First-principles data

According to r²SCAN, a sheet of ScGe2SbS5 (+2% uniaxial strain along a shortest lattice vector) (remark: doubtful) has an EA of 5.65 eV. At the LDA level, AgTmGe (P6̄2m, no. 189) ((0001) biaxial strain, ε = -4.5%) shows a calculated bandgap energy of 0.00 eV. At the PBEsol level, FeNi2RuSi4 (Pm) (at 6 GPa) shows a V/N of 11.7 Å³ per atom. At the PBE level, GeSi₂O₆ (C222, no. 21) (uniaxially strained by +0.8% along [001]) shows a maximum distance from O to its first-shell neighbors of 1.745 Å and an avg. transverse strain εT of -0.340 %. According to PBEsol, Al₂Mg (P3̄m1, no. 164) (remark: without LO-TO splitting) has a highest phonon wavenumber at q = 0 (without LO–TO splitting) of 282 cm^-1. At the PET-OMat-S (machine-learned potential) level, HfMgAg₂Se₄ (P3̄m1, no. 164) shows a bulk modulus B of 45 GPa. According to PBE, silver copper sulfide (Cmcm, no. 63) has a maximum distance from Cu to its first-shell neighbors of 2.311 Å. At the PBE level, Pt₄GeSi (P6̄m2, no. 187) (pressure: 6 GPa) shows a D(E) averaged from about 0.2 eV below to about 0.2 eV above EF of 0.478 states/eV per atom. According to PBE+U, Co₂Rb₂CsF₉ (P6₃/mmc, no. 194) has a unit-cell edge length a of 6.272 Å and a cell length c of 14.62 Å. At the MACE-MPA-0 (machine-learned potential) level, PbAg₄SrO₄ (C2, no. 5) ((010)-plane biaxial strain: +3%, cell clamped out of plane) shows a strain energy per atom of 11.37 meV atom⁻¹ and an average of the two in-plane principal stresses (tension taken as positive) of 3.023 GPa. According to PBEsol, rutile hafnium oxide has a unit-cell edge length a of 4.839 Å, a cell length c of 3.215 Å, a ρ of 9.286 g/cm^3 and a mean distance to the closest neighbouring atom of 2.087 Å. When HfO2 (tetragonal, P42/nmc) is measured, the density is 10 g/cm³. At the HSE06@PBE level, thallium bismuth sulfide (R3̄m, no. 166) ((0001)-plane biaxial strain: +1.5%, cell clamped out of plane) shows a calculated bandgap energy of 0.95 eV. Experimentally, unstrained TlBiS2 (R-3m) has a band gap of 0.4 eV. At the MACE-MPA-0 (machine-learned potential) level, GaNi₂BaSi (I4mm, no. 107) shows an arithmetic mean of the Voigt and Reuss shear moduli of 16.43 GPa, an aggregate Young's modulus Y (VRH) of 44.22 GPa, a single-crystal elastic constant C11 of 101.3 GPa, a single-crystal elastic constant C12 of 7.06 GPa, a single-crystal elastic constant C13 of 40.05 GPa and a single-crystal elastic constant C33 of 54.94 GPa. At the RPBE level, ZrTi3Si8 (C222) (+1.5% biaxial strain in the (001) plane, other dimensions held) shows a calculated bandgap energy of 0.00 eV. According to mBJ, Sn₃SiO₈ (R3̄, no. 148) ((0001) biaxial strain, ε = +2.4%) has a CBM effective mass of 0.23 m_e. According to HSE06, AlPO4 (P3121) (at 15 GPa) has a calculated minimum direct energy gap of 8.478 eV. At the PBE level, a two-dimensional crystal of GST124 (remark: doubtful) shows an IP of 4.58 eV. At the GFN1-xTB (tight binding) level, platinum shows a V/N of 17.3 Å³ per atom. As measured, it has a volume of 15.08 Å³/atom (diffraction). According to PBEsol, AgRbCl₂ (P3̄m1, no. 164) has a CBM effective mass of 0.35 m_e. According to PBE, Sn2ZrTiO6 (P4/mmm) has a V/N of 13.5 Å³ per atom. At the PBEsol level, ZnCdS₂ (R3m, no. 160) shows an E − E(P3m1) of -0.89 meV atom⁻¹. According to vdW-DF2, HfSe2 (P-3m1) (on the lattice of HfS2) has a minimum optical phonon frequency ω_min at the Γ point (imaginary modes negative) of 87.23 cm^-1. According to PBEsol, PtNi3SiGe3 (Pm) has a minimum first-shell distance around Pt of 2.347 Å and a maximum distance from Pt to its first-shell neighbors of 2.800 Å. At the PET-OMAD-S (machine-learned potential) level, a sheet of AlN shows an average two-dimensional elastic modulus E2D of 104.6 N/m. According to rev-vdW-DF2, Zn₃SSe₂ (P4/nmm, no. 129) has an enthalpy of formation of -0.55 eV per atom. According to PBEsol, a two-dimensional crystal of nickel metavanadate (ε_biax = +1% in plane) (remark: doubtful) has a CBM effective mass of 3.34 m_e. At the PET-OMat-S+D3(BJ) (machine-learned potential) level, As₂Sb₂S₃Te₃ (Cm, no. 8) shows an enthalpy of formation of -0.12 eV per atom. At the SevenNet-0 (machine-learned potential) level, Zr₂PbSrO₆ (I4̄2m, no. 121) (+3% axial strain along [100] at fixed cross-section) shows a strain energy per atom of 8.851 meV atom⁻¹ and a uniaxial tensile stress (negative in compression) of 6.389 GPa. At the PBE level, cobalt diarsenide (Pnnm, no. 58) shows a D(E) averaged from about 0.2 eV below to about 0.2 eV above EF of 0.348 states/eV per atom. At the LDA level, PbCl2-type strontium fluoride (remark: doubtful: it includes the strain energy of another functional's geometry) shows an enthalpy of formation of -4.31 eV per atom. Measurements on SrF2 (Fm-3m) find a formation enthalpy of -1218 kJ/mol, or -4.208 eV/atom (298 K). According to PET-OMat-S (machine-learned potential), SnSi₃ (P3̄m1, no. 164) ((101̄0) biaxial strain, ε = -0.5%) has a strain energy per atom of 0.624 meV atom⁻¹ and an average of the two in-plane principal stresses (tension taken as positive) of -0.795 GPa. At the PBE level, Ni₂Ir₄Ge₃ (Amm2, no. 38) shows a D(E) averaged from about 0.2 eV below to about 0.2 eV above EF of 0.827 states/eV per atom.